Computed values

* rock-salt HfN in Fm-3m: r2SCAN atomic volume 11.6 Å^3/atom; vs expt.: volume 11.53 Å³/atom (diffraction)